Calculated properties

Mo3W5 in Im-3m, No. 229 (at the lattice parameters of Nb3W5) was studied in HSE06, where its density of states within about 0.2 eV of the Fermi level equals 0.373 states/eV per atom.

Experimentally, unstrained CrB2 (hexagonal C32 (AlB2-type), P6/mmm) has an ordered moment of 0.5 μB (single crystal, for Cr, neutron scattering). Within LDA (VWN), AlB2-type CrB2 in P6/mmm (+1.5% biaxial strain in the (0001) plane) is found to have a density of states within about 0.2 eV of the Fermi level of 0.856 states/eV per atom, a mean Fermi velocity of 2.807 10⁵ m/s, a spin polarisation near the Fermi level of 17.50 % and a largest spin moment on one atom of 0.138 μB.

Within rSCAN, Ni3Mo2Al in P4/mmm, No. 123 is found to have a density of states within about 0.2 eV of the Fermi level of 0.800 states/eV per atom.

Within r2SCAN, Pd4MnNi4 in I4/mmm, No. 139 is found to have a density of states within about 0.2 eV of the Fermi level of 0.717 states/eV per atom, a spin polarisation near the Fermi level of -63.64 % and a largest spin moment on one atom of 3.881 μB.